First-principles data

| Crystal | Space group | System | Method | Computed band gap [eV] | experiment |
|---|---|---|---|---|---|
| LaCuSiTe₄ | P3₂ | - | r2SCAN+rVV10 | 0.92 | - |
| ReMnGe2 | P21/m | - | DFT-r2SCAN | 0.00 | - |
| TiW3Fe4 | Im-3m | - | DFT-r2SCAN | 0.00 | - |
| Mg₂FeV₄O₂(PO₄)₄(OH)₂ | P1̄ | - | r2SCAN+U | 1.52 | - |
| K₂RuO₂ | P4̄2m | - | DFT-r2SCAN | 1.71 | - |
| CaPd₅C₃ | P3 | - | DFT-r2SCAN | 0.00 | - |
| YMnScAlO₆ | P31m | - | DFT-HSE06 | 2.73 | - |
| Y₃AcAu₄Sn₄ | P4̄3m | - | DFT-HSE06 | 0.22 | - |
| Li₄BaTe₃ | P4/mmm | - | r2SCAN+rVV10 | 1.76 | - |
| Cs5CI4 | P-1 | - | DFT-r2SCAN | 2.88 | - |
| cubic La₂O₃ | - | - | DFT-HSE06 | 4.92 | La2O3 (C-form, Ia-3): optical gap = 5.6 eV (film, onset of strong absorption, UV absorption edge) |
| SbF₃ | Ama2 | - | DFT-HSE06 | 5.80 | optical gap = 4.3 eV (UV-vis-NIR absorption edge) |
| Sr₃PbTe₄ | Pm3̄m | - | DFT-HSE06 | 1.84 | - |
| Co₂As₂O₇ | C2 | - | r2SCAN+U | 2.80 | - |
| (NH4)2Rb3Al4TaF22 | P1 | start: r²SCAN | GW (G0W0@r2SCAN) | 10.03 | - |
| LiCoBr₂F | Ibam | - | r2SCAN+U | 3.08 | - |